First-principles data

dimorphite (As4S3) | r²SCAN+rVV10 | formation energy: -0.12 eV/atom
Heusler Co2TiSn (space group Fm-3m) | r2SCAN | formation energy: -0.37 eV/atom; vs experimental value: formation enthalpy -154 kJ/mol (powder, 298 K, high-temperature direct synthesis calorimetry)
Pb2ScSbO6 (space group Imm2) | r2SCAN | formation energy: -2.05 eV/atom
AgAuO2 (space group P21/c) | r2SCAN | formation energy: -0.22 eV/atom
TiNb3O6 (space group R-3) | r2SCAN | formation energy: -2.79 eV/atom
Ba2SeO5 (space group I4mm) | r2SCAN | formation energy: -2.07 eV/atom
HgSH (space group P21/c) | r²SCAN+D4 | formation energy: -0.14 eV/atom
LaMn2Ge2 (space group I4/mmm) | r2SCAN | formation energy: -0.65 eV/atom
Sr2BN2F (space group Pnma) | r2SCAN | formation energy: -2.04 eV/atom
ZnAlPS (space group R3m) | r2SCAN | formation energy: -0.87 eV/atom
MnPd3O8 (space group R-3m) | r2SCAN | formation energy: -0.81 eV/atom
Nb2CrB2 (space group P4/mbm) | r2SCAN | formation energy: -0.66 eV/atom